First-principles data

r²SCAN-L gives tetragonal Mn2Rh5Cu [I4/mmm] (remark: not the ground state) a calculated E_gap of 0.00 eV.
vdW-DF gives monoclinic La7YO12 [Pm] (pressure: 3 GPa) a calculated E_gap of 2.43 eV.
AM05 gives Ba3CaAg4Se2Te2F4 [I4mm] (+2.4% biaxial strain in the (001) plane) a calculated E_gap of 1.01 eV.
r²SCAN+SOC predicts that trigonal Mo2IrO6 [P-3m1] (remark: not the ground state) has a calculated E_gap of 0.00 eV.
LDA predicts that trigonal GeSi5 [P-3m1] (under uniaxial strain of -1% in the [0001] direction) has a calculated E_gap of 0.29 eV.
r²SCAN gives Ba3SrNi2Sb2O12 [P-4m2] a calculated E_gap of 0.00 eV.
evGW@r²SCAN predicts that MgMnSe2 [P-4m2] (-1% biaxial strain in the (001) plane) has a calculated E_gap of 3.14 eV.
LDA (VWN) gives tetragonal NaAu5Zn [I-4m2] a calculated E_gap of 0.00 eV.
PBEsol predicts that tetragonal Lu2SnO [P4/nmm] (under uniaxial strain of +1.5% in the [110] direction) has a calculated E_gap of 0.00 eV.
DD-RSH-CAM gives Y6WO12 [R-3] (at 12 GPa) a calculated E_gap of 5.40 eV.
DSH predicts that tetragonal digallium pentatelluride (Ga2Te5) [I4/m] (under uniaxial strain of +1% in the [100] direction) has a calculated E_gap of 1.72 eV. Experimentally, Ga2Te5 (I4/m) has a smallest direct gap of 1.36 eV (film, optical absorption corrected for scattering).
PBE0 gives cubic Ca2HgSn [Fm-3m] (remark: doubtful: the pseudopotential, basis or grid may have caused an error) a calculated E_gap of 0.00 eV.
HSE06 gives dolomite CaMgC2O6 [R-3] a calculated E_gap of 7.20 eV.
HSE06 gives cubic ScHfIn4 [F-43m] a calculated E_gap of 0.00 eV.
HSE06 gives HfZrSiSe6 [P3m1] a calculated E_gap of 0.00 eV.
HSE06 predicts that orthorhombic Mg4NiRhPd2Sb4 [I222] has a calculated E_gap of 0.00 eV.